formula  symmetry  system  method  result  observed
TiSiO4  I4_1md  -  DFT-PBEsol  D_calc 4.267 g/cm³; average distance from each atom to its closest neighbor 1.790 angstrom; unit-cell edge length a 6.178 angstrom; lattice constant c 5.708 angstrom; average distance from the Ti site to its 6 nearest neighbors 1.938 angstrom  -
L12 Ni3Pt  -  -  DFT-PBEsol  D_calc 13.22 g/cm³; average distance from each atom to its closest neighbor 2.545 angstrom; unit-cell edge length a 3.599 angstrom; average distance from the Ni site to its 12 nearest neighbors 2.545 angstrom  a = 3.646 Å (295 K)
ThInTe  P4/nmm  -  DFT-r2SCAN  D_calc 8.812 g/cm³; average distance from each atom to its closest neighbor 3.166 angstrom; unit-cell edge length a 4.365 angstrom; lattice constant c 9.384 angstrom; average distance from the In site to its 8 nearest neighbors 3.240 angstrom  -
In5NP3As  Cc  Cc order with 47% unlike pairs  DFT-PBE  D_calc 5.106 g/cm³; average distance from each atom to its closest neighbor 2.437 angstrom; unit-cell edge length a 7.088 angstrom; b lattice parameter 20.73 angstrom; lattice constant c 7.087 angstrom; β angle of the conventional unit cell 109.2 °  -
Ge4S3Se  Cmmm  -  DFT-PBEsol  D_calc 4.921 g/cm³; average distance from each atom to its closest neighbor 2.679 angstrom; unit-cell edge length a 7.630 angstrom; b lattice parameter 10.79 angstrom; lattice constant c 3.816 angstrom; average distance from the Ge site to its 6 nearest neighbors 2.698 angstrom  -
Ce2NAs  P3m1  -  DFT-PBEsol  D_calc 6.129 g/cm³; average distance from each atom to its closest neighbor 2.441 angstrom; unit-cell edge length a 3.970 angstrom; lattice constant c 7.328 angstrom; avg. 1NN shell distance (Ce site) 2.355 angstrom  -
LiFeAs  P4/nmm  spins alternating (100) planes  DFT-PBE  D_calc 5.224 g/cm³; average distance from each atom to its closest neighbor 2.459 angstrom  -
RuPt2Ni3Si6  P4mm  -  DFT-PBEsol  D_calc 9.075 g/cm³; average distance from each atom to its closest neighbor 2.344 angstrom; unit-cell edge length a 3.235 angstrom; lattice constant c 14.62 angstrom; average distance from the Ru site to its 6 nearest neighbors 2.488 angstrom  -
In3PSb2  P3m1  -  DFT-PBEsol  D_calc 5.449 g/cm³; average distance from each atom to its closest neighbor 2.682 angstrom; unit-cell edge length a 4.459 angstrom; lattice constant c 10.96 angstrom; average distance from the P site to its 4 nearest neighbors 2.638 angstrom  -
Pt4BC  I4/mmm  -  DFT-PBEsol  D_calc 17.56 g/cm³; average distance from each atom to its closest neighbor 2.310 angstrom; unit-cell edge length a 5.320 angstrom; lattice constant c 5.367 angstrom; average distance from the Pt site to its 4 nearest neighbors 2.310 angstrom  -
NaLiSe2  P3m1  -  DFT-r2SCAN  D_calc 3.452 g/cm³; average distance from each atom to its closest neighbor 2.661 angstrom; unit-cell edge length a 4.443 angstrom; lattice constant c 21.14 angstrom  -
Ge2SSe  Pmn2_1  -  rev-vdW-DF2  D_calc 4.773 g/cm³; average distance from each atom to its closest neighbor 2.514 angstrom; unit-cell edge length a 3.789 angstrom; b lattice parameter 10.81 angstrom; lattice constant c 4.352 angstrom; average distance from the Ge site to its 3 nearest neighbors 2.532 angstrom  -